PBE+U run on Fe2Ge2O7 [C2/m, monoclinic] finished: V/N = 12 A^3/atom
rigid-ion Morse (force field) run on Ba2ZrTiO6 [P4mm], -1.5% biaxial strain in the (001) plane (remark: doubtful) finished: V/N = 14 A^3/atom
DFT-LDA run on AlGa2As2Sb [P3m1, trigonal] finished: V/N = 24 A^3/atom
r2SCAN meta-GGA run on CaF2-type platinum dialuminide finished: V/N = 17 A^3/atom [measured: volume = 17.20 Å³/atom (diffraction)]